DFT results

LaRbS2 (R-3m, no. 166), (11-20) slab, d_slab = 4.3 Å
functional: DFT-LDA
theoretical band gap: 2.75 eV
measured: LaRbS2 (R-3m): optical gap = 3.84 eV (at room temperature, from photoluminescence excitation spectra, on an Eu-doped single crystal)

MoPd<sub>2</sub> (Cmcm, orthorhombic)
functional: r2SCAN meta-GGA
unit-cell parameter a: 8.261 Å
b: 4.831 Å
length of lattice vector c: 4.461 Å
density: 11.52 g/cm3
average nearest-neighbor distance: 2.736 Å
minimum atomic pair distance r<sub>min</sub>: 2.736 Å

InAl<sub>7</sub>As<sub>8</sub> (Pmm2, orthorhombic), Pb dopant on an In site (Pb<sub>In</sub>), 1 out of 4
functional: r2SCAN meta-GGA
unit-cell parameter a: 4.053 Å
b: 8.129 Å
length of lattice vector c: 11.49 Å
mean dopant-site bond length (CN = 4): 2.747 Å
change in average atomic volume: 0.646 %

L12 MnPt3 (Pm-3m), Pd substituting for Mn, 1 in 8
functional: r2SCAN meta-GGA
unit-cell parameter a: 3.912 Å
mean dopant-site bond length (CN = 12): 2.782 Å
change in average atomic volume: 0.336 %

Sc<sub>3</sub>RuCoGa<sub>4</sub> (P3, trigonal)
functional: r2SCAN meta-GGA
unit-cell parameter a: 7.233 Å
length of lattice vector c: 3.238 Å

Mo3Co3Al2 (R32), (10-10) surface, 4.0 Å film
functional: HSE06 hybrid DFT
DOS within ~0.2 eV of E<sub>F</sub>: 0.603 states/eV per atom

LiSrBi (P4/nmm, tetragonal)
functional: DFT (PBEsol)
elastic-constant Debye temperature T<sub>D</sub>: 210.4 K

Sc<sub>2</sub>Te<sub>5</sub>S (Cm, monoclinic)
functional: rev-vdW-DF2
remark: doubtful: the cell and its end members may not have kept one structure
mixing energy relative to ScTe<sub>3</sub> and ScS<sub>3</sub> in the Cmcm structure: 32.21 meV atom⁻¹

La2AgSn2 (P4/mbm)
functional: PET-OMat-S (machine-learned potential)
ΔH<sub>f</sub>: -0.63 eV atom⁻¹

LiAgCl2 (P-4m2), Te substituting for Cl, 1 in 16
functional: r2SCAN0
remark: doubtful
theoretical width of the largest electronic gap close to E<sub>F</sub>: 2.471 eV

AlB2-type VB2 (P6/mmm), Hf substituting for V, 1 in 8
functional: DFT (PBEsol)
substitution energy E<sub>sub</sub>: 0.01 eV

Mg<sub>3</sub>Cd<sub>2</sub>Zn<sub>3</sub>Se<sub>8</sub> (Pm, monoclinic), Ga dopant on a Zn site (Ga<sub>Zn</sub>) (site 2 of 3), 1 out of 6
functional: HSE06 hybrid DFT
remark: doubtful
theoretical width of the largest electronic gap close to E<sub>F</sub>: 1.366 eV
net μ<sub>spin</sub> per cell: 0.500 Bohr magnetons
largest local magnetic moment (spin contribution): 0.093 Bohr magnetons

Pd<sub>3</sub>Pt<sub>3</sub>Pb<sub>14</sub> (R3m, rhombohedral)
functional: DFT-LDA
DOS within ~0.4 eV of E<sub>F</sub>: 0.503 states/eV per atom

CaLa<sub>2</sub>O<sub>2</sub> (100) surface (I4/mmm, tetragonal), 8.2 Å thin film
functional: SCAN+rVV10
remark: doubtful: it includes the strain energy of another functional's geometry
γ<sub>surf</sub>: 0.68 J/m^2

hexagonal mercuric oxide, H dopant on an O site (H<sub>O</sub>), 3.7% H-doped
functional: HSE06+D3(BJ)
theoretical width of the largest electronic gap close to E<sub>F</sub>: 2.484 eV
theoretical energy separation between the highest filled and lowest empty states: 0.000 eV
measured: undoped HgO (Pnma): band gap = 2.19 eV (powder, photoconductivity)

AlB<sub>2</sub>AsPSb (Cm, monoclinic)
functional: HSE06 hybrid DFT
average P nearest-neighbor distance: 2.040 Å
average As nearest-neighbor distance: 2.147 Å